First-principles data

Ga1 P1 (P4/mmm) by DFT (PBE) → formation energy 0.33 eV per atom [experiment: Ga1 P1 (zincblende, F-43m): formation enthalpy -100.2 kJ/mol, or -0.5193 eV/atom (298 K)]
Al2 Ga1 N4 Sc1 (P4/mmm) by revPBE → computed smallest direct gap 0.859 eV
Co1 Cu4 (P-1) by PET-OMat-S (machine-learned potential) → volume 11.6 Å³ per atom
ordered Zr0.75Hf0.25O2 (Amm2), keeping the Zr3TiO8 lattice by DFT (PBE) → mean distance to the nearest neighbour 2.062 Å, mean distance from the Hf site to its 4 nearest neighbours 2.059 Å
Al1 As2 B3 N6 (P3m1), at a pressure of 4 GPa by PBE+D3(BJ) → density of states within about 0.4 eV of the Fermi level 0.176 states/eV per atom
CaSrTi2O6 (Pmm2), -1.5% biaxial strain in the (001) plane by PET-OMat-S (machine-learned potential) → energy relative to the unstrained cell 2.184 meV/atom, mean in-plane stress, positive in tension -1.268 GPa
Ti4AlN3 (P63/mmc), -2% biaxial strain in the (0001) plane by DFT (PBEsol) → lattice constant a 2.905 Å, lattice constant c 23.51 Å, density 5.034 g/cm³, mean distance to the nearest neighbour 2.147 Å, shortest distance from Ti to its first shell of neighbours 2.032 Å, longest distance from Ti to its first shell of neighbours 2.101 Å [experiment: unstrained Ti4AlN3 (P63/mmc): density 4.6 g/cm³ (polycrystal, less than 1 vol% TiN); unstrained Ti4AlN3 (hexagonal, P63/mmc): a = 2.991, c = 23.4 Å]
Cl4 Cs6 O1 (R-3c), +0.8% uniaxial strain parallel to [11-20] by DFT (PBEsol) → mean transverse strain -0.200 %
Eu1 Pb1 S2 (R-3m), keeping the YbPbS2 lattice by DFT (PBEsol) → net magnetic moment 1.75 μB per atom
Ti2Pt2GeSi (R3m) by PW91 → mean electron effective mass 0.54 electron masses
cubic SrTiO3 (Pm-3m) by DFT (PBEsol) (remark: without LO-TO splitting) → highest zone-center phonon frequency 533 cm⁻¹ [experiment: highest zone-centre phonon 544 cm⁻¹ (cubic perovskite, single crystal, 300 K, infrared ellipsometry)]
Mo1 S2 Se2 W1 (P3m1), at a pressure of 1 GPa by PBE+D3(BJ) → change in volume -1.798 %
Mo5 W1 (C2/m), (100) biaxial strain, ε = +3% by LAK → volume 16.9 Å³ per atom
N2 Pb1 Si1 (P3m1) by PBE+D3(BJ) → computed band gap 0.86 eV
NbWMo2Se8 (Pmm2), -0.8% biaxial strain in the (010) plane by PBE+D3(BJ) → energy relative to the unstrained cell 1.894 meV/atom, mean in-plane stress, positive in tension -1.802 GPa
α-quartz SiO2 (P3_221), (0001) biaxial strain, ε = -3% by HSEsol → computed smallest direct gap 7.978 eV [experiment: unstrained SiO2 (P42/mnm): optical gap 8.75 eV (single crystal, 290 K, optical absorption threshold)]
ordered Cd0.5Zn0.5Te (P-4m2), -1.5% uniaxial strain parallel to [100] by r2SCAN meta-GGA → energy relative to the unstrained cell 1.344 meV/atom, uniaxial stress, positive in tension -0.842 GPa
Ba1 O4 V1 Zn1 (I4mm), at a pressure of 10 GPa by rev-vdW-DF2 → computed band gap 0.00 eV
BiSbSeTe2 (Cm), -2.4% uniaxial strain along [100], other dimensions held by r2SCAN+D3(BJ) → energy relative to the unstrained cell 2.066 meV/atom, uniaxial stress, positive in tension -0.878 GPa
Ag1 La1 Se1 Te1 (R3m) by PBE+D3(BJ) (remark: doubtful: the cell's symmetry or starting geometry may have kept it from a lower structure; without LO-TO splitting) → highest zone-center phonon frequency 146 cm⁻¹
LaLuAl2O6 (Imm2), -1.5% biaxial strain in the (100) plane by DFT (PBE) (remark: doubtful) → hole mass (harmonic mean over directions) 1.785 m_e
ZnCdSe2 (P4mm) by r2SCAN+rVV10 → density of states within about 0.2 eV of the Fermi level 0.320 states/eV per atom, mean Fermi velocity 4.677 10⁵ m/s
F7 K2 Mg1 V1 (Imma) by PBE+U → formation energy -3.40 eV per atom
As1 B4 N3 (P-6m2) by r2SCAN+D3(BJ) → computed band gap 0.22 eV